Computed values

| Compound | Space group | Case | observed | Functional | Remark | Result |
|---|---|---|---|---|---|---|
| SnSeS | P3m1 | - | - | PBE+D3(BJ) | - | hole mass (harmonic mean over directions) 0.762 m_e |
| ordered GaP<sub>0.25</sub>As<sub>0.75</sub> | Amm2 | +3% biaxial strain parallel to (001), zero out-of-plane strain | - | r²SCAN | - | hole mass (harmonic mean over directions) 0.103 m_e; energy relative to the unstrained cell 20.27 meV/atom; mean in-plane stress, positive in tension 4.584 GPa |
| 14H-silicon carbide | - | +2% equibiaxial strain in (0001) | unstrained SiC (α, P63mc): hole mass = 1 m_e (weighted average) | GFN1-xTB (tight binding) | - | hole mass (harmonic mean over directions) 0.753 m_e |
| ordered MoS<sub>1.5</sub>Se<sub>0.5</sub> | P3m1 | shear strain of +1.2% between the [11-20] and [0001] directions | - | GFN1-xTB (tight binding) | doubtful: it relaxed to a cell whose proportions differ from the given one's by over 8% | hole mass (harmonic mean over directions) 1.214 m_e; energy relative to the unstrained cell 0.055 meV/atom; shear stress 0.080 GPa |
| ordered SrZr<sub>0.5</sub>Ti<sub>0.5</sub>O<sub>3</sub> | P4/mbm | - | - | PBE+U | doubtful | hole mass (harmonic mean over directions) 0.796 m_e |
| Li2TaNbO6 | R3 | - | - | PBE | - | hole mass (harmonic mean over directions) 2.502 m_e |
| SrAgSCl | P4/nmm | - | - | BLYP | - | hole mass (harmonic mean over directions) 0.970 m_e |
| ordered ZnSn<sub>0.5</sub>Ge<sub>0.5</sub>O<sub>3</sub> | R3 | - | - | PBE | - | hole mass (harmonic mean over directions) 2.672 m_e |
| PbMgS<sub>2</sub> | R3m | at 3 gigapascals | - | LDA | doubtful | hole mass (harmonic mean over directions) 0.630 m_e |
| ordered Sc<sub>0.5</sub>In<sub>0.5</sub>N | R-3m | [0001] axis strained uniaxially by +3% | - | r²SCAN | - | hole mass (harmonic mean over directions) 0.438 m_e; energy relative to the unstrained cell 11.43 meV/atom; uniaxial stress, positive in tension 10.23 GPa |
| AuScSn<sub>2</sub>O<sub>6</sub> | Pmm2 | at 2.5 gigapascals | - | PBEsol | doubtful | hole mass (harmonic mean over directions) 2.069 m_e |
| ordered ZnS<sub>0.6</sub>Te<sub>0.4</sub> | I-4m2 | - | - | PBE | doubtful | hole mass (harmonic mean over directions) 0.277 m_e |
| nickel tungstate | P2/c | -3.6% [001] uniaxial strain, lateral dimensions fixed | NiWO4 (P2/c): ordered moment = 2.25 μB (for Ni, by neutron diffraction, on a single crystal) | r²SCAN | - | hole mass (harmonic mean over directions) 1.007 m_e; largest spin moment on one atom 1.649 μB; energy relative to the unstrained cell 16.13 meV/atom; uniaxial stress, positive in tension -13.28 GPa |
| Al3PAs2 | P3m1 | - | - | LDA | - | hole mass (harmonic mean over directions) 0.270 m_e; shear modulus (Hill average) 43.14 GPa; Young's modulus (Hill average) 109.8 GPa; elastic constant C11 146.5 GPa; elastic constant C12 52.03 GPa |
| lead metaniobate | R3 | +1% biaxial strain parallel to (0001), zero out-of-plane strain | - | PBEsol | - | hole mass (harmonic mean over directions) 2.480 m_e |
| Ga5AlP6 | Cm | +1.5% shear strain between [001] and [010] | - | PBEsol | doubtful: the result may have an error that comes from the set-up or the analysis | hole mass (harmonic mean over directions) 0.240 m_e |
| ordered W<sub>0.5</sub>Mo<sub>0.5</sub>O<sub>3</sub> | Cmm2 | [001] axis strained uniaxially by +1.5% | - | PBEsol | doubtful | hole mass (harmonic mean over directions) 1.654 m_e |
| InCrO3 | Pna21 | +1.6% biaxial strain in the (100) plane | unstrained InCrO3 (Pnma): ordered moment = 2.5 μB (for Cr, 1.5 K, neutron powder diffraction) | PBE | - | hole mass (harmonic mean over directions) 2.524 m_e; largest spin moment on one atom 2.823 μB; energy relative to the unstrained cell 4.762 meV/atom; mean in-plane stress, positive in tension 4.608 GPa |
| KGe<sub>2</sub>Br<sub>5</sub> | I4/mcm | at the lattice parameters of KSn<sub>2</sub>Br<sub>5</sub> | - | r²SCAN | - | hole mass (harmonic mean over directions) 2.633 m_e |
| ScCu<sub>2</sub>InO<sub>4</sub> | C2/m | [001] axis strained uniaxially by +1% | - | PBEsol | doubtful | hole mass (harmonic mean over directions) 3.828 m_e |
| SnGe2N4 | Imma | +2% biaxial strain in the (001) plane, other dimensions held | - | LDA | - | hole mass (harmonic mean over directions) 0.740 m_e |
| delafossite copper tantalum nitride | - | +1.6% equibiaxial strain in (10-10) | - | PBE | - | hole mass (harmonic mean over directions) 0.344 m_e; energy relative to the unstrained cell 8.446 meV/atom; mean in-plane stress, positive in tension 7.066 GPa |
| aluminum nitride | P-6m2 | - | - | rev-vdW-DF2 | doubtful | hole mass (harmonic mean over directions) 0.498 m_e |
| yttrium sesquichloride | C2/m | +3.6% biaxial strain parallel to (001), zero out-of-plane strain | - | AM05 | doubtful | hole mass (harmonic mean over directions) 2.910 m_e |
| Ba<sub>3</sub>HfSn<sub>2</sub>O<sub>9</sub> | P4/mmm | - | - | PBE | - | hole mass (harmonic mean over directions) 1.932 m_e |
| ScInGa<sub>2</sub>O<sub>6</sub> | P-3m1 | - | - | PBEsol | - | hole mass (harmonic mean over directions) 2.193 m_e |
| ordered Sr<sub>0.5</sub>Ca<sub>0.5</sub>HfO<sub>3</sub> | P4/mmm | - | - | rSCAN | doubtful | hole mass (harmonic mean over directions) 1.266 m_e |
| B<sub>2</sub>NP | P-6m2 | at 1.5 gigapascals | - | r2SCAN+rVV10 | - | hole mass (harmonic mean over directions) 0.114 m_e |
| PbCdSe<sub>2</sub> | R-3m | - | - | TPSS | - | hole mass (harmonic mean over directions) 0.373 m_e |
| TiSi<sub>2</sub>O<sub>6</sub> | C222 | +1.5% equibiaxial strain in (001) | - | RPBE | doubtful | hole mass (harmonic mean over directions) 2.395 m_e |
| Cd7S6Se | R3m | -1.5% biaxial strain in the (0001) plane | - | PW91 | - | hole mass (harmonic mean over directions) 0.386 m_e; energy relative to the unstrained cell 3.357 meV/atom; mean in-plane stress, positive in tension -1.377 GPa |
| orthorhombic vanadium(V) oxide | Pmmn | -3.6% biaxial strain parallel to (001), zero out-of-plane strain | - | PBEsol | doubtful | hole mass (harmonic mean over directions) 2.082 m_e |